Simulation summary

Calculations on ScI₂ (scandium(II) iodide) [No. 225] with PET-OMat-S (machine-learned potential) yield a volume of 34.1 Å^3/atom.

Calculations on AlGaInScO₆ [No. 146] with DFT-PBEsol yield a volume of 10.6 Å^3/atom.

With DFT (LDA), we obtain for GeSi₃ [No. 44] a volume of 20.3 Å^3/atom.

Calculations on rock salt silver(I) chloride [No. 225] (NaCl-type starting structure) with DFT-PBEsol yield a volume of 20.2 Å^3/atom. When AgCl (Fm-3m) is measured, the volume is 21.33 Å³/atom (diffraction).